With DFT (r2SCAN), we obtain for fct CoPt ([001] axis strained uniaxially by -2%) a lattice constant a of 2.691 Å, a lattice constant c of 3.656 Å, a density of 15.93 g/cm³, a mean distance to the nearest neighbour of 2.639 Å, a shortest distance from Pt to its first shell of neighbours of 2.639 Å and a longest distance from Pt to its first shell of neighbours of 2.691 Å. In the lab, unstrained CoPt (P4/mmm) shows a = 2.691, c = 3.684 Å (diffraction). In the lab, unstrained CoPt (phase not stated) shows a density of 15.74 g/cm³ (annealed, partially ordered).
Calculations on Al2PAs (space group R3m) (+0.75% biaxial strain in the (0001) plane) with hybrid DFT (HSE06) yield a theoretical band gap of 2.12 eV.
Calculations on tetragonal CdS (space group P42/mnm, no. 136) ([110] axis strained uniaxially by -2.4%) with DFT (PBEsol) (remark: without LO-TO splitting) yield a highest zone-center phonon frequency of 314 cm-1. In the lab, CdS (F-43m) shows a highest zone-centre phonon of 246 cm⁻¹ (film, 4.1 nm, 100 K, in situ resonant Raman).
With hybrid DFT (HSE06), we obtain for ZnHg4S4Te (space group I-4) an elastic constant C13 of 48.85 GPa, an elastic constant C33 of 72.06 GPa, an elastic constant C44 of 27.39 GPa, a Poisson's ratio (Hill average) of 0.346, a longitudinal speed of sound in a polycrystal of 3.397 km/s and a transverse speed of sound in a polycrystal of 1.648 km/s.
With DFT (PBEsol), we obtain for tetragonal VS2 (space group P42/mnm, no. 136) a lowest optical phonon at the zone centre (negative if imaginary) of 47.04 cm⁻¹.
With HSE12, we obtain for WMoIrCu (space group Pmmm) a density of states within about 0.2 eV of the Fermi level of 0.616 states/eV per atom and a mean Fermi velocity of 5.471 10⁵ m/s.
Calculations on niggliite (PtSn) with DFT-LDA yield a theoretical band gap of 0.00 eV. As measured, PtSn (P63/mmc) has a band gap of 0 eV (B8_1, a metal, no gap).
Calculations on cubic MgK2ZnF6 (space group Fm-3m, no. 225) with SevenNet-l3i5 (machine-learned potential) yield a shear modulus (Hill average) of 37.30 GPa, a Young's modulus (Hill average) of 95.00 GPa, an elastic constant C11 of 122.1 GPa, an elastic constant C12 of 43.79 GPa, an elastic constant C44 of 36.13 GPa and a Poisson's ratio (Hill average) of 0.273.